DFT results

## NiFe (Pm-3m)
GGA-PBEsol results
net magnetic moment μ: 1.7 μB/atom
measured: NiFe (alloy, Fm-3m): saturation moment per atom 1.64 μB (magnetic induction)

## HfTi2NiSi4 (Pm), +1.5% biaxial strain in the (100) plane, other dimensions held
PET-OMat-S (machine-learned potential) results
E(ε) − E(0): 5.673 meV atom⁻¹
average in-plane stress (tensile positive): 3.792 GPa

## PAsO4 (Cmcm)
r2SCAN+D3(BJ)-ATM results
remark: without LO-TO splitting
highest Γ-point phonon frequency: 1139 cm^-1

## Zn2MgSe3 (P3m1), with the lattice vectors of MgZn2S3
GGA-PBEsol results
calculated energy gap: 2.0 eV

## KC8 (P6/mmm), on the lattice of RbC8
GGA-PBEsol results
mean nearest-neighbor separation: 1.622 Å
average nearest-neighbor distance at the 12-coordinate K site: 3.149 Å

## ordered PbZr0.5Ti0.5O3 (P4/mmm)
GGA-PBE results
formation energy from the elements: -2.4 eV/atom

## Cd4AsPCl2 (P1)
rev-vdW-DF2 results
calculated energy gap: 0.2 eV

## Cu7Ni (C2/m)
EAM (force field) results
wavenumber of the lowest-lying optical phonon at the Brillouin zone centre (negative if imaginary): 106.3 cm^-1

## Y2O2Se (yttrium oxyselenide) (P-3m1), -2% axial strain in the [0001] direction
SevenNet-l3i5 (machine-learned potential) results
E(ε) − E(0): 3.046 meV atom⁻¹
uniaxial normal stress (compression negative): -2.743 GPa

## Mn3VO8 (Pmmm), (010) in-plane biaxial strain of +1.5%
GGA-PBE results
remark: doubtful
net magnetic moment μ: 0.3 μB/atom

## CrO3 (chromic anhydride) (Ama2)
PBE+D3(BJ) results
volume per atom: 15 A^3/atom
measured: volume 14.71 Å³/atom (diffraction)

## ordered Ge0.5Si0.5O2 (Cmmm)
revTPSS results
remark: doubtful: it includes the strain energy of another functional's geometry
formation energy from the elements: -2.2 eV/atom

## InKS2 (R-3m)
GGA-PBE results
static dielectric constant: 14

## RuTiO3 (R3c), under 7.5 GPa
GLLB-SC results
harmonic mean of the directional hole effective masses: 1.196 m_0

## Cu2CoPtAl4 (Cmmm), -1% biaxial strain in the (100) plane
GGA-PBEsol results
net magnetic moment μ: 0.1 μB/atom

## ordered Bi2Se1.5Te1.5 (Pm), (001) in-plane biaxial strain of +1%
PBE+D3(BJ) results
calculated E_g^dir: 0.689 eV

## MgZnBiI (P3m1)
GGA-PBEsol results
volume per atom: 35 A^3/atom

## CoPtFe (P3m1)
PET-OMat-S (machine-learned potential) results
wavenumber of the lowest-lying optical phonon at the Brillouin zone centre (negative if imaginary): 67.50 cm^-1

## trigonal tellurium, (0001) in-plane biaxial strain of -2%
HSE06 hybrid DFT results
calculated energy gap: 0.4 eV
measured: unstrained Te (P3121): band gap 0.32 eV (298 K)

## ScAlO3 (scandium orthoaluminate) (Cm)
rigid-ion Morse (force field) results
remark: without LO-TO splitting
highest Γ-point phonon frequency: 971 cm^-1

## NaCaSb (P4/nmm)
GGA-PBEsol results
formation energy from the elements: -0.7 eV/atom

## ordered PbSe0.75Te0.25 (C2/m)
mBJ results
calculated E_g^dir: 0.923 eV

## In8GeSiO16 (P-1), at 4 GPa
PW91 results
calculated energy gap: 1.2 eV

## ordered W0.25Mo0.75Te2 (Pm)
PBE+D3(BJ) results
volume per atom: 24 A^3/atom

## AsTe (Fm-3m), +1.6% uniaxial strain along [111]
CHGNet 0.3.0 (machine-learned potential) results
E(ε) − E(0): 0.447 meV atom⁻¹
uniaxial normal stress (compression negative): 0.366 GPa

## ordered Na0.5K0.5NbO3 (R3)
MACE-MPA-0 (machine-learned potential) results
remark: without LO-TO splitting
highest Γ-point phonon frequency: 877 cm^-1

## YZn3C2 (P6/mmm)
r2SCAN+rVV10 results
density of states N(E) averaged over approximately E_F ± 0.2 eV: 0.388 states/eV per atom

## PtCsRbI6 (F-43m)
GGA-PBEsol results
polycrystalline shear modulus in the Voigt-Reuss-Hill approximation: 5.97 GPa
VRH Young's modulus: 15.35 GPa
elastic stiffness coefficient c11: 17.05 GPa
elastic stiffness coefficient c12: 9.29 GPa
elastic stiffness coefficient c44: 7.97 GPa

## RbAlO2 (rubidium aluminate) (Pna2_1), under biaxial strain of -3% in the (001) plane, other dimensions fixed
GGA-PBE results
calculated energy gap: 4.1 eV

## HfSnGe2O8 (Cmm2), +1.5% biaxial strain in the (001) plane
MACE-MPA-0+D3(BJ) (machine-learned potential) results
E(ε) − E(0): 4.692 meV atom⁻¹
average in-plane stress (tensile positive): 4.447 GPa

## B6N5P (P-62m)
DFT-LDA results
volume per atom: 10 A^3/atom

## awaruite (FeNi3), (110) in-plane biaxial strain of +0.8%
GGA-PBEsol results
remark: doubtful
average band velocity magnitude at E_F: 3.158 10⁵ m/s